Calculated properties

Y3In2Al2GaN8 (space group Cm), +1.2% uniaxial strain along [100] by PBEsol => calculated smallest direct gap 1.413 eV
orthorhombic BaF2 (space group Pnma) by PBEsol => calculated smallest direct gap 7.057 eV; vs measured: BaF2 (Fm-3m): smallest direct gap 11.0 eV (far-UV reflectance)
In$_5$GaAs$_6$ (space group Cm), +4.5% shear strain between [001] and [010] by HSEsol (remark: doubtful: the gap is so narrow that the bands may be crossed or inverted) => calculated smallest direct gap 0.119 eV
TaNb$_2$Bi$_3$ (space group Cm) by PBE0+D3(BJ) (remark: doubtful: the step to a band edge, which was taken from another method's bands, may not hold here) => calculated smallest direct gap 0.565 eV
InBP$_2$ (space group P$\bar{4}$m2), +4.5% biaxial strain in the (001) plane by r2SCAN+D4 (remark: doubtful: the gap is so narrow that the bands may be crossed or inverted) => calculated smallest direct gap 0.044 eV
ZrO2 (space group Pbcn), on the lattice of TiO2 by GLLB-SC => calculated smallest direct gap 7.200 eV; vs measured: unstrained ZrO2 (monoclinic, P21/c): smallest direct gap 5.3 eV (electron energy loss spectroscopy)
ordered Na$_{0.5}$Li$_{2.5}$P (space group P3m1), +2% biaxial strain in the (0001) plane by HSE06@PBE => calculated smallest direct gap 2.523 eV
ordered Y$_3$Sc$_{0.5}$In$_{0.5}$N$_4$ (space group C2/m), +0.75% uniaxial strain along [001] by PBE => calculated smallest direct gap 0.762 eV
GeSc$_4$Te$_7$ (space group P$\bar{3}$m1) by r2SCAN => calculated smallest direct gap 1.183 eV
Ga$_2$AlSb$_3$ (space group I$\bar{4}$m2) by HSE06@PBE => calculated smallest direct gap 1.025 eV
ZrHfSe4 (space group Pmmn) by HSE06@PBE (remark: doubtful: the step to a band edge, which was taken from another method's bands, may not hold here) => calculated smallest direct gap 1.060 eV
ThTi$_2$O$_6$ (space group C2/c), +1% uniaxial strain along [010] by HSE06 => calculated smallest direct gap 5.069 eV